First-principles data

DFT (r2SCAN) predicts that Be$_2$S$_4$Si (I$\bar{4}$2m, No. 121) has an electronic permittivity of 5.16, a lowest optical vibration at Γ of 191 cm⁻¹, a highest vibration at Γ, with the longitudinal shift of 623 cm⁻¹ and a mean frequency of the polar vibrations of 443 cm⁻¹. DFT (r2SCAN) predicts that F$_6$Pb$_2$Sn (Cmcm, No. 63) has an electronic permittivity of 3.13. DFT (r2SCAN) gives RaPb2F6 (Immm) an electronic permittivity of 2.87. DFT (r2SCAN) predicts that baddeleyite-type NbON (P21/c) has an electronic permittivity of 9.40, a lowest optical vibration at Γ of 152 cm⁻¹, a highest vibration at Γ, with the longitudinal shift of 809 cm⁻¹, a lowest polar vibration of 213 cm⁻¹ and a static birefringence of 1.60. DFT (r2SCAN) predicts that CsCl-type ITl (Pm$\bar{3}$m, No. 221) has an electronic permittivity of 6.46. In the lab, ITl (Cmcm) shows an electronic permittivity of 7.7 (square of refractive index, labelled sodium D line). DFT (r2SCAN) gives I$_4$NbO$_2$Ta (Cm, No. 8) an electronic permittivity of 6.87. DFT (r2SCAN) predicts that AsPO4 (Cm) has an electronic permittivity of 3.33, a lowest optical vibration at Γ of -79 cm⁻¹ and a highest vibration at Γ, with the longitudinal shift of 1231 cm⁻¹. DFT-PBEsol gives Ba$_2$LaO$_6$Sb (R$\bar{3}$, No. 148) an electronic permittivity of 4.41, a lowest optical vibration at Γ of 37 cm⁻¹, a highest vibration at Γ, with the longitudinal shift of 699 cm⁻¹ and a mean frequency of the polar vibrations of 123 cm⁻¹. DFT (r2SCAN) predicts that rocksalt PbTe (Fm$\bar{3}$m, No. 225) has an electronic permittivity of 22.79, a lowest optical vibration at Γ of 18 cm⁻¹, a highest vibration at Γ, with the longitudinal shift of 115 cm⁻¹, a mean Born charge of Pb of 5.74 e and a largest principal refractive index of 4.77. As measured, it has an electronic permittivity of 32.8. DFT (r2SCAN) gives Ca$_2$PdTe (R$\bar{3}$m, No. 166) an electronic permittivity of 12.75. DFT (r2SCAN) gives Hg3OCl (C2/c) an electronic permittivity of 6.52, a lowest optical vibration at Γ of 17 cm⁻¹, a highest vibration at Γ, with the longitudinal shift of 526 cm⁻¹ and a mean frequency of the polar vibrations of 38 cm⁻¹. DFT (r2SCAN) gives As$_2$BeLi$_2$Zn (P$\bar{4}$m2, No. 115) an electronic permittivity of 8.96, a lowest optical vibration at Γ of 79 cm⁻¹, a highest vibration at Γ, with the longitudinal shift of 425 cm⁻¹, a lowest polar vibration of 79 cm⁻¹ and a static birefringence of 1.32. DFT (r2SCAN) predicts that BaC$_4$O$_4$ (C2/m, No. 12) has an electronic permittivity of 3.06, a lowest optical vibration at Γ of 106 cm⁻¹ and a highest vibration at Γ, with the longitudinal shift of 1818 cm⁻¹. DFT (r2SCAN) gives LaLiS$_2$ (R$\bar{3}$m, No. 166) an electronic permittivity of 5.40. DFT (r2SCAN) predicts that LuNbO$_6$Ti (R3, No. 146) has an electronic permittivity of 4.39, a lowest optical vibration at Γ of 144 cm⁻¹ and a highest vibration at Γ, with the longitudinal shift of 854 cm⁻¹. DFT (r2SCAN) predicts that PbSc2Br4Cl4 (C2/m) has an electronic permittivity of 3.80. DFT (r2SCAN) predicts that Bi$_2$S$_4$Sn (R$\bar{3}$m, No. 166) has an electronic permittivity of 14.27. DFT (r2SCAN) gives CuAlP4 (P43) an electronic permittivity of 10.44, a lowest optical vibration at Γ of 66 cm⁻¹ and a highest vibration at Γ, with the longitudinal shift of 483 cm⁻¹. DFT (r2SCAN) gives F$_2$Pb (P$\bar{6}$2m, No. 189) an electronic permittivity of 3.61, a lowest optical vibration at Γ of -63 cm⁻¹ and a highest vibration at Γ, with the longitudinal shift of 366 cm⁻¹. In the lab, F2Pb (phase not stated) shows an electronic permittivity of 3.08. DFT (r2SCAN) predicts that BaS$_3$Sn (Pnma, No. 62) has an electronic permittivity of 6.72, a lowest optical vibration at Γ of 47 cm⁻¹ and a highest vibration at Γ, with the longitudinal shift of 337 cm⁻¹. DFT (r2SCAN) gives AlF$_4$Li (Cccm, No. 66) an electronic permittivity of 1.78. DFT (r2SCAN) gives grumiplucite (Bi$_2$HgS$_4$) an electronic permittivity of 10.02. DFT (r2SCAN) gives GaLiO$_4$Ti (Imma, No. 74) an electronic permittivity of 4.56, a lowest optical vibration of 82 cm⁻¹, a highest vibration at Γ, with the longitudinal shift of 851 cm⁻¹ and a frequency of Li in step with its own copies of 406 cm⁻¹. DFT (r2SCAN) predicts that AgBSe$_2$ (I$\bar{4}$2d, No. 122) has an electronic permittivity of 8.11. DFT (r2SCAN) predicts that elpasolite Cs$_2$F$_6$LuNa has an electronic permittivity of 2.25, a lowest optical vibration at Γ of 73 cm⁻¹ and a highest vibration at Γ, with the longitudinal shift of 479 cm⁻¹. DFT (r2SCAN) gives LiPSi$_2$Zn (R3m, No. 160) an electronic permittivity of 12.23, a lowest optical vibration at Γ of 103 cm⁻¹, a highest vibration at Γ, with the longitudinal shift of 548 cm⁻¹ and a polar coupling factor 1/ε∞ − 1/ε0 of 0.0142. DFT (r2SCAN) predicts that cubic perovskite CsCaCl3 (Pm-3m) has an electronic permittivity of 2.66. DFT (r2SCAN) predicts that O$_2$SrZn (Pnma, No. 62) has an electronic permittivity of 3.88, a lowest optical vibration at Γ of 42 cm⁻¹ and a highest vibration at Γ, with the longitudinal shift of 655 cm⁻¹. DFT (r2SCAN) predicts that K2Li2Be3F10 (P2/c) has an electronic permittivity of 1.82. DFT (r2SCAN) predicts that zircon-type BNbO$_4$ has an electronic permittivity of 5.45. DFT (r2SCAN) predicts that BeLiSb (P6$_3$mc, No. 186) has an electronic permittivity of 11.72, a lowest optical vibration at Γ of 96 cm⁻¹, a highest vibration at Γ, with the longitudinal shift of 460 cm⁻¹ and a mean frequency of the polar vibrations of 257 cm⁻¹. DFT (r2SCAN) predicts that O$_3$RaSi (Cmc2$_1$, No. 36) has an electronic permittivity of 2.88, a lowest optical vibration at Γ of 43 cm⁻¹, a highest vibration at Γ, with the longitudinal shift of 1062 cm⁻¹ and a mean frequency of the polar vibrations of 129 cm⁻¹.